We ran r2SCAN+rVV10 on orthorhombic PtSi in Pnma and found that its bulk modulus is 196 GPa. We ran r2SCAN on VPbO₃ in P4mm and found that its volume is 13.7 Å³ per atom. In the lab, it shows a volume of 13.49 Å³/atom (293 K, diffraction). We ran r2SCAN+rVV10 on Bi2PtIr2Te4 in P-3m1 and found that its magnetic moment is 0.00 μB per atom. We ran HSE06 on Mn₄Cu₇KGe₄Se₁₆ in P1 and found that its calculated band gap is 1.33 eV. When ZrLu₂CaTe₆ in C2/m (start: r²SCAN, carriers: electrons) is calculated with G0W0@r2SCAN, the electron mass by G0W0, in the lightest direction is 0.38 mₑ, the electron mass by G0W0, in the heaviest direction is 0.82 mₑ, the assured density-of-states mass of the electrons by G0W0 is 0.69 mₑ, the complexity factor of the electrons by G0W0 is 2.8 and the assured complexity factor of the electrons by G0W0 is 1.6. When TcW₅TaO₂₁ in P1 is calculated with r2SCAN, the volume is 14.1 Å³ per atom. We ran HSE06 on Ti₃HfSr₄O₁₂ in I4₁/a and found that its formation energy is -3.31 eV per atom. We ran an estimate of Ce³⁺'s light (PBEsol ΔSCF and a learned potential's force constants, scaled to measurement) on BeY₂B₂O₇ in P-42₁m and found that its estimated energy of Ce³⁺'s 5d-4f emission is 3.10 eV. We ran r2SCAN on zirconium digermanide in I4₁/amd and found that its shear modulus is 79 GPa and its Young's modulus is 193 GPa. When NpCuCsS₃ in Cmcm is calculated with r2SCAN, the formation energy is -1.57 eV per atom. We ran r2SCAN+D4 on MoV₆Se₁₁S₃ in R3 (remark: the magnetic order is undecided) and found that its largest atomic moment is 0.96 μB, its magnetisation is 0.00 T and its lead of parallel spins over the best other order is -1 meV per magnetic atom. We ran r2SCAN on SnNiCo in P6₃/mmc and found that its formation energy is 0.02 eV per atom. When Ti₅K₂O₁₀ in Cmcm is calculated with SCAN (remark: the magnetic order is undecided), the largest atomic moment is 0.39 μB, the magnetisation is 0.10 T, the size of the spin polarisation at Fermi level is 99 % and the lead of parallel spins over the best other order is 0.0 meV per magnetic atom. We ran r2SCAN on the (011) surface of Zn2PCl in Pna21 and found that its surface energy is 0.33 J/m². We ran r2SCAN on the SrCaS₂O₈(1-10) surface in P-1 and found that its surface energy is 0.38 J/m². When Au₆MnCo₅O₁₂ in C2/m is calculated with HSE06, the density is 10.71 g/cm³ and the energy above competing phases is 36 meV/atom. We ran r2SCAN on SrGeSF in R-3m and found that its bulk modulus is 56 GPa. We ran r2SCAN on ZnTlCsB₂O₅ in P-1 and found that its density is 5.10 g/cm³, its energy above competing phases is 37 meV/atom and its cohesive energy is 5.15 eV/atom. When Be₂LiBO₄ in Pc is calculated with r2SCAN, the bulk modulus is 198 GPa. We ran DD-RSH-CAM with spin-orbit coupling on HgAg₄Ge₂S₇ in Cc and found that its calculated excess of the least direct gap over the band gap by DD-RSH-CAM is 0.10 eV. We ran r2SCAN on CrBaNa₂O₅ in I4/mcm and found that its formation energy is -2.17 eV per atom. When the (011) surface of CuGaO2 in Pna21 is calculated with r2SCAN+rVV10 (remark: may be polar), the surface energy is 1.24 J/m². When GaAl4P5 in Cmc21 is calculated with r2SCAN, the magnetic moment is 0.00 μB per atom. We ran r2SCAN on Ga₂BeGeAs₄ in I-42m and found that its binding energy of a hydrogen-like donor is 18.2 meV, its orbital radius of a hydrogen-like donor is 30.7 Å and its static permittivity that screens a point charge is 12.9.